| Crystal | Symmetry | Theory | Volume [Å³/atom] | expt. |
|---|---|---|---|---|
| Y4Ni13C4 | Cmmm | DFT-r2SCAN | 12.7 | - |
| spinel cobalt chromite | - | r2SCANh | 10.3 | volume = 10.34 Å³/atom (diffraction) |
| beta′-molybdenum trioxide | - | DFT-r2SCAN | 13.4 | volume = 13.18 Å³/atom (diffraction) |
| HfPdCuIn | F-43m | r2SCAN+rVV10 | 16.6 | - |
| Ba₄O₆Ti | #167 | DFT-r2SCAN | 17.5 | - |
| K2NiF4-type AlCaNdO₄ | #107 | r2SCAN+U | 11.7 | - |
| CaLaMgO₆Sb | #4 | DFT-r2SCAN | 12.3 | - |
| Sc₃Si₃Zr₂ | #193 | DFT-r2SCAN | 19.7 | - |
| Y2Zr2N3 | R-3m | DFT-PBEsol | 15.0 | - |
| CaO₆Sb₃ | #148 | DFT-r2SCAN | 15.8 | - |
| B-gadolinium oxide | - | DFT-r2SCAN | 14.5 | Gd2O3 (Ia-3): volume = 15.70 Å³/atom (diffraction) |
| ordered Cd₀.₅Zn₀.₅SiP₂ | #121 | DFT-r2SCAN | 20.0 | - |